Computed values

alpha-NbO2 (I41/a) by DFT-PBEsol → unit cell dimension a 13.629 angstrom, lattice parameter c 5.993 angstrom; vs experimental value: a = 13.71, c = 5.985 Å (tetragonal, superstructure cell of rutile type)
fluorite CaF$_{2}$ by r2SCAN-L → zone-centre transverse optical phonon frequency 259 cm^-1; vs experimental value: zone-centre TO phonon 260 cm⁻¹ (fluorite, single crystal, far-infrared reflectivity oscillator fit)
chalcopyrite AlAgTe$_{2}$ by revPBE+D3 → E$_{form}$ -0.19 eV/atom
orthorhombic YFeO3 (Pnma) by DFT-r2SCAN → μ$_{spin}$(Fe) 3.80 μB
huntite-type GdFe$_{3}$B$_{4}$O$_{12}$ by DFT (LDA) → elastic stiffness c33 209 GPa, elastic stiffness c44 42.1 GPa, elastic stiffness c66 57.8 GPa
Au$_{2}$Sc (#139) by vdW-DF2 → unit cell dimension a 3.686 angstrom, lattice parameter c 9.074 angstrom; vs experimental value: a = 3.508, c = 8.725 Å (MoSi2 type)
CdI2-type TiCl2 (P-3m1) by rVV10 → unit cell dimension a 3.465 angstrom, lattice parameter c 6.046 angstrom; vs experimental value: a = 3.56, c = 5.87 Å (CdI2 type)
wurtzite ZnO (P63mc) by rVV10 → longitudinal sound velocity 5.83 km/s, transverse sound velocity v$_{t}$ 2.72 km/s, Debye temperature θ$_{D}$ 393 K; vs experimental value: longitudinal speed of sound 6.4 km/s (300 K), transverse speed of sound 2.84 km/s (Voigt-Reuss-Hill average of measured elastic constants), Debye temperature 414 K (calorimetric, T→0 limit from published cryogenic heat capacities)
beta-AlCo by HSEsol → unit cell dimension a 2.835 angstrom; vs experimental value: a = 2.87 Å (β, cP2)
Re$_{2}$C (#194) by r2SCAN+D4 → unit cell dimension a 2.841 angstrom, lattice parameter c 9.835 angstrom; vs experimental value: a = 2.842, c = 9.858 Å (powder XRD)
cubic Laves phase Co$_{2}$Hf by DFT-HSE06 (remark: in its own antiferromagnetic order) → magnetization M 0.00 μ_B/atom
rock-salt CrN (#225) by DFT (LDA) → unit cell dimension a 4.020 angstrom; vs experimental value: a = 4.15 Å (B1-NaCl, bulk)
NiYGe$_{3}$ (#65) by DFT-r2SCAN → cohesive energy per atom 4.69 eV/atom
USi$_{2}$ (#141) by BLYP → average volume per atom 19.3 Å^3/atom; vs experimental value: volume 18.14 Å³/atom (diffraction)
rock-salt EuS (#225) by r2SCAN+rVV10 → μ$_{spin}$(Eu) 6.77 μB
rock-salt BaSe (#225) by PET-OMAD, Reuss's bound at 300 K, on a structure that the potential relaxed and DFT didn't → bulk modulus B$_{0}$ 36 GPa; vs experimental value: bulk modulus 36 GPa (rock-salt)
pyrite-type ZnS$_{2}$ by PBE0 → unit cell dimension a 5.959 angstrom; vs experimental value: a = 5.954 Å (pyrite, synthesized under high pressure)
brucite MgO$_{2}$H$_{2}$ by DFT-PBEsol → average volume per atom 7.9 Å^3/atom; vs experimental value: volume 8.15 Å³/atom (diffraction)
Al$_{6}$BeO$_{10}$ (#14) by B3LYP → average volume per atom 8.8 Å^3/atom
NZP-type RbTi$_{2}$P$_{3}$O$_{12}$ by revTPSS → elastic stiffness c33 223 GPa, elastic stiffness c44 80.4 GPa, elastic stiffness c66 50.7 GPa
hexagonal MnHoO$_{3}$ (#185) by r2SCAN+D4 → elastic stiffness c33 351 GPa, elastic stiffness c44 104 GPa, elastic stiffness c66 59.4 GPa
rock-salt RbF (Fm-3m) by PBE0 → zone-centre transverse optical phonon frequency 140 cm^-1; vs experimental value: zone-centre TO phonon 154 cm⁻¹ (table mostly at 300 K)
wurtzite InN (P63mc) by PET-MAD (a learned potential that was trained on r2SCAN), at its own relaxed structure and not DFT's → E$_{form}$ -0.10 eV/atom; vs experimental value: formation enthalpy -4.2 kcal/mol (298 K)
In$_{2}$Zn$_{2}$S$_{5}$ (#160) by vdW-DF3-opt2 → unit cell dimension a 3.879 angstrom, lattice parameter c 45.721 angstrom; vs experimental value: a = 3.85, c = 46.27 Å (IIIa, 300 K)
spinel Co$_{3}$S$_{4}$ by LAK → E$_{form}$ -0.53 eV/atom; vs experimental value: formation enthalpy -359.2 kJ/mol, or -0.5318 eV/atom (298 K)
K2WO4 (C2/m) by vdW-DF3-opt2 → calculated minimum direct band gap 4.74 eV
B2 CsBr by r2SCANh → average volume per atom 40.3 Å^3/atom
B27 FeB by LAK → μ$_{spin}$(Fe) 2.79 μB; vs experimental value: ordered moment 1.1 μB (for Fe, 4 K, magnetisation)
vacancy-ordered double perovskite SnRb$_{2}$Br$_{6}$ (#225), structure from r2SCAN with the rVV10 vdW correction by G0W0@r2SCAN, plus r2SCAN's shift by spin-orbit coupling → calculated minimum direct band gap 3.42 eV
orthorhombic Ru$_{2}$Si$_{3}$ by BEEF-vdW → unit cell dimension a 11.128 angstrom, lattice parameter b 9.011 angstrom, lattice parameter c 5.568 angstrom; vs experimental value: a = 10.991, b = 8.905, c = 5.495 Å (diffraction, on the paper's own axes)
BIBO (BiB$_{3}$O$_{6}$), at the r²SCAN equilibrium geometry by r2SCAN with independent particles and r2SCAN's gap, at long wavelengths → refractive index n 1.86, linear birefringence 0.127; vs experimental value: refractive index 1.7806 (at 589 nm, least principal value)
Pb4(BO3)2(SO4) (P21/c) by DFT-r2SCAN → unit cell dimension a 6.981 angstrom, lattice parameter b 15.923 angstrom, lattice parameter c 9.578 angstrom, lattice angle β 109.67 deg